DFT results

## potassium cadmium oxide K6CdO4 in P63mc
r²SCAN+rVV10 results
computed band gap: 2.14 eV

## cotunnite HfO2 in Pnma
DD-r²SCANH with spin-orbit coupling results
computed band gap: 5.52 eV
experiment: HfO2 (phase not stated): band gap = 6.0 eV (gate oxide)

## gallium titanium oxide Ga4TiO8 in C2/m
HSE06 results
computed band gap: 4.31 eV

## scandium molybdenum oxide ScMoO4 in P-1
an optimally tuned hybrid with spin-orbit coupling results
computed band gap: 1.99 eV

## CsTl3Sn in Cmcm
r2SCAN results
computed band gap: 0.00 eV

## lonsdaleite Si
HSE06 results
computed band gap: 0.95 eV
experiment: band gap = 1.2 eV (4-layer polytype, optical transmission)

## Sr2GeSe4 in Ama2
DD-r²SCANH with spin-orbit coupling results
computed band gap: 3.09 eV
experiment: band gap = 2.0 eV (optical)

## lutetium bismuth oxide LuBi3O6 in R-3
DD-RSH-CAM with spin-orbit coupling results
computed band gap: 4.08 eV

## Ca2Sn2As3P in C2
HSE06 results
computed band gap: 1.45 eV

## Zn2AsN3 in Cmc21
HSE06 results
computed band gap: 3.03 eV

## Cd5OS4 in I-4m2
r²SCAN+rVV10 results
computed band gap: 1.15 eV

## Al2GeSe in I-42d
r²SCAN+rVV10 results
computed band gap: 1.48 eV

## GeSbTe2Se in Cmc21
HSE06 results
computed band gap: 0.00 eV

## Y4RuCd intermetallic in F-43m
r2SCAN results
computed band gap: 0.00 eV

## Pb5MgTi2Nb2O15 in Cm
HSE06 results
computed band gap: 3.37 eV

## Bi3InTa4O16 in P2
r²SCANh results
computed band gap: 4.05 eV

## strontium hafnium oxide Sr4Hf3O10 in I4/mmm
HSE06 results
computed band gap: 5.30 eV

## magnesium zinc oxide MgZn26O27 in F-43m
HSE06 results
computed band gap: 2.47 eV

## PtCd2In in P63/mmc
r²SCAN+rVV10 results
computed band gap: 0.00 eV

## Sc15In16SbO48 in R3
r²SCANh results
computed band gap: 2.67 eV

## CuSbSe in C2/m
r²SCAN+rVV10 results
computed band gap: 0.15 eV

## ordered Cd0.4Zn0.6S in R3m
r²SCAN+rVV10 results
computed band gap: 1.78 eV

## cesium gallium sulfide CsGaS3 in P21/c
HSE06 results
computed band gap: 3.67 eV
experiment: band gap = 2.78 eV (powder, optical absorption edge)

## Mg7Cd16ZnSe16S8 in Pm
HSEsol results
computed band gap: 2.30 eV